According to PET-OMat-S (machine-learned potential), Nb5MnPt4 [P4/mmm] has an average volume per atom of 16.2 Å3/atom.
At the GGA-PBEsol level, NaCaIrH6 [P42/mmc] shows an E_f of -0.59 eV atom⁻¹.
Experiment gives TiO2 (P21/c) a volume of 8.68 Å³/atom (diffraction). According to HSE, baddeleyite TiO2 has an average volume per atom of 9.6 Å3/atom.
According to r²SCAN+D3(BJ), Ag (-1.5% (110) biaxial strain) has a near-Fermi-level density of states (DOS, window half-width ≈ 0.2 eV) of 0.255 states/eV per atom and a ⟨vF⟩ of 14.79 10⁵ m/s.
At the GGA-PBEsol level, V4C3 [R-3m] shows a computed band-gap energy of 0.00 eV.
At the GGA-PBEsol level, Ta4Pd3Au [Pm] (+1% biaxial strain parallel to (100), zero out-of-plane strain) shows a near-Fermi-level density of states (DOS, window half-width ≈ 0.2 eV) of 0.685 states/eV per atom.
At the MACE-MPA-0 (machine-learned potential) level, CaCuO2 [Cmmm] (at 12 GPa) shows an average volume per atom of 11.1 Å3/atom.
At the GGA-PBEsol level, Ag6SeO6 [R-3] (+2% biaxial strain in the (11-20) plane, other dimensions held) shows a near-Fermi-level density of states (DOS, window half-width ≈ 0.4 eV) of 0.246 states/eV per atom, a total energy per atom referenced to zero strain of 4.673 meV/atom and an average in-plane stress (tensile positive) of 2.934 GPa.
According to r²SCAN, TiWCo2Si4 [P2/m] has an average Co-site bond length (6 nearest neighbors) of 2.374 angstrom.
At the rMGGAC level, urea (CH4N2O) [P-421m] shows an average electron effective mass of 0.78 m0.
According to GGA-PBEsol, PtPd2Au [P4/mmm] (+1% (001) biaxial strain) has an average volume per atom of 15.3 Å3/atom.
At the SevenNet-0 (machine-learned potential) level, CeCoNiAs2 [P4/nmm] (under uniaxial strain of -1.2% in the [110] direction) shows an average volume per atom of 16.3 Å3/atom.
According to DFT-LDA, ScRe5 [C2/m] has a near-Fermi-level density of states (DOS, window half-width ≈ 0.2 eV) of 0.812 states/eV per atom.
According to r²SCAN, CdPbAs2 [Ama2] has a computed band-gap energy of 0.00 eV.
At the r²SCAN+SOC level, SnHg3S4 [P-43m] (+2% biaxial strain in the (001) plane, other dimensions held) shows an average electron effective mass of 0.35 m0.
According to MACE-MPA-0 (machine-learned potential), Al3PAs2 [Immm] has a K0 of 90 GPa.
According to r²SCAN, Lu3PdNi2 [P4/mmm] (+2% biaxial strain in the (100) plane, other dimensions held) has a near-Fermi-level density of states (DOS, window half-width ≈ 0.2 eV) of 0.604 states/eV per atom, a total energy per atom referenced to zero strain of 10.63 meV/atom and an average in-plane stress (tensile positive) of 4.510 GPa.
At the GGA-PBEsol level, LuNi4Ga2Al [R-3m] shows a ρ_calc of 8.845 g/cm^3, a mean nearest-neighbor separation of 2.425 angstrom, an a of 4.039 angstrom, a cell parameter along the c axis of 22.97 angstrom and an average Lu-site bond length (14 nearest neighbors) of 2.950 angstrom.
At the DFT-LDA level, Sc4BiSe3 [P2/c] (remark: doubtful: it includes the strain energy of another functional's geometry) shows an energy relative to the I4/mmm ordering of -26.41 meV/atom.
According to GGA-PBEsol, SrSiVSbO8 [P3] has a computed band-gap energy of 2.80 eV.
At the PET-OMat-S (machine-learned potential) level, Ru8Cu [I4/mmm] shows a single-crystal elastic constant C44 of 200.4 GPa, a Poisson's ratio from the Hill-averaged bulk and shear moduli of 0.264, a longitudinal acoustic velocity (polycrystalline average) of 6.257 km/s, a polycrystalline transverse sound velocity of 3.545 km/s and a Debye temperature (elastic) of 490.7 K.
According to r²SCAN, MgTi2C [R-3m] has a near-Fermi-level density of states (DOS, window half-width ≈ 0.2 eV) of 0.523 states/eV per atom and a ⟨vF⟩ of 2.931 10⁵ m/s.
According to SevenNet-l3i5 (machine-learned potential), CeZrSbO6 [P312] has an average volume per atom of 14.6 Å3/atom.
According to evGW0@r²SCAN, Ge2H6O2S [Cmcm] (under uniaxial strain of -1.5% in the [010] direction) has a computed Eg (direct) of 5.676 eV.
According to GGA-PBEsol, orthorhombic Sr2Si (remark: doubtful: the gap is so narrow that the bands may be inverted) has an average electron effective mass of 0.14 m0.
At the DFT-LDA level, Ag8Zr [I4/mmm] shows an average volume per atom of 16.7 Å3/atom.
According to GW (G₀W₀@HSE06), Mg5BeNiS8 [Immm] has a computed Eg (direct) of 2.220 eV.
According to r²SCAN, Lu3S4 [C2/m] has a ρ_calc of 6.888 g/cm^3, a mean nearest-neighbor separation of 2.653 angstrom, an a of 12.62 angstrom, a b-axis lattice constant of 3.823 angstrom, a cell parameter along the c axis of 6.658 angstrom and a β (conventional cell) of 101.4 deg.
In the lab, VCl3 (R-3) at ambient pressure shows a volume of 22.62 Å³/atom (diffraction). According to rev-vdW-DF2, VCl3 [C2/c] (pressure: 2 GPa) has an average volume per atom of 22.3 Å3/atom.
At the GGA-PBEsol level, UFeAs2 [P4/nmm] shows an average volume per atom of 16.6 Å3/atom.
According to HSE, In5SnBi2AsTe [P1] (remark: doubtful: it includes the strain energy of another functional's geometry) has an E_f of -0.17 eV atom⁻¹.
According to r²SCAN, MgZn4SeTe4 [R3m] has an average volume per atom of 28.4 Å3/atom.